{"compound": "ScAgSn", "space_group": "P-62m", "method": "r²SCAN", "volume per atom [Å³/atom]": 21.3, "measured": "volume 20.94 Å³/atom (293 K, diffraction)"}
{"compound": "Ra(IO3)2", "space_group": "C2/c", "method": "r²SCAN", "volume per atom [Å³/atom]": 19.5}
{"compound": "monoclinic K3Tm(PO4)2", "space_group": "P21/m", "method": "r²SCAN", "volume per atom [Å³/atom]": 13.6}
{"compound": "rhombohedral actinium bismuth oxide (Ac6BiO12)", "space_group": "R-3", "method": "r²SCAN", "volume per atom [Å³/atom]": 18.2}
{"compound": "monoclinic C15H17N3O2", "space_group": "P21", "method": "r2SCAN+rVV10", "volume per atom [Å³/atom]": 8.5}
{"compound": "YMn2Si2C", "space_group": "P4/mmm", "method": "r²SCAN", "volume per atom [Å³/atom]": 13.8}
{"compound": "monoclinic Mg-Pd-Ga compound Mg6PdGa3", "space_group": "P21/m", "method": "r²SCAN", "volume per atom [Å³/atom]": 18.5}
{"compound": "orthorhombic YCo2SiC", "space_group": "Cmcm", "method": "r²SCAN", "volume per atom [Å³/atom]": 12.9}
{"compound": "hexagonal barium hafnium ruthenium oxide (Ba3HfRu2O9)", "space_group": "P63/mmc", "method": "r²SCAN", "volume per atom [Å³/atom]": 13.8}
{"compound": "orthorhombic Mg-Mn-Pt compound Mg6MnPt5", "space_group": "Immm", "method": "r²SCAN", "volume per atom [Å³/atom]": 15.8}
{"compound": "Ca2Ag2Al", "space_group": "Immm", "method": "r²SCAN", "volume per atom [Å³/atom]": 23.9}
{"compound": "VSnSb", "space_group": "Fddd", "method": "r²SCAN", "volume per atom [Å³/atom]": 20.3}